According to SevenNet-l3i5 (machine-learned potential), tetragonal CuCdO2 (#115) has a volume of 12.3 Å³ per atom.
At the DFT (PBE) level, NaYVO4 (I4mm) shows a volume of 11.8 Å³ per atom.
At the non-SCC DFTB (tight binding) level, monoclinic SiO2 (#15) (-2.25% uniaxial strain along [100]) shows a volume of 14.0 Å³ per atom. Experimentally, unstrained SiO2 (P3221) has a volume of 12.57 Å³/atom (diffraction).
According to GFN1-xTB (tight binding), trigonal AlGa2As3 (#156) (+1.6% biaxial strain in the (0001) plane) has a volume of 23.7 Å³ per atom.
At the DFT-LDA level, tetragonal MoH (#131) shows a volume of 9.1 Å³ per atom.
At the DFT-LDA level, rhombohedral ordered In0.5Al0.5N (#166) shows a volume of 10.3 Å³ per atom.
At the PET-MAD-S 1.6 (machine-learned potential) level, tetragonal AgLuOS (#119) shows a volume of 17.1 Å³ per atom.
According to DFT-LDA, Chevrel phase Mo6LuS8 has a volume of 16.9 Å³ per atom.
At the PET-OMat-S (machine-learned potential) level, SiGe (P63/mmc) (-1.2% uniaxial strain along [11-20]) shows a volume of 21.8 Å³ per atom.
According to DFT (PBE), hexagonal MoY2N2O2 (#187) (at 2.5 GPa) has a volume of 13.6 Å³ per atom.
At the DFT (PBE) level, monoclinic SnCu2S3 (#9) (+1.2% biaxial strain in the (001) plane) shows a volume of 20.9 Å³ per atom. Experiment gives unstrained SnCu2S3 (Cc) a volume of 20.11 Å³/atom (diffraction).
According to DFT (PBE), tetragonal Sn2HfPb3O9 (#123) (at 10 GPa) has a volume of 13.4 Å³ per atom.
According to r2SCAN meta-GGA, MnFeCo3Ni3 (P-4m2) (-2% biaxial strain in the (001) plane) has a volume of 11.0 Å³ per atom.
At the PBE+D3(BJ) level, trigonal ordered WS1.25Se0.75 (#156) (-3% biaxial strain in the (0001) plane) shows a volume of 17.4 Å³ per atom.
According to Stillinger-Weber (force field), wurtzite ZnSe (#186) has a volume of 22.8 Å³ per atom. When it is measured, the volume is 22.39 Å³/atom (diffraction).
According to DFT (PBEsol), trigonal ordered In0.5Ga0.5Sb (#156) has a volume of 31.6 Å³ per atom.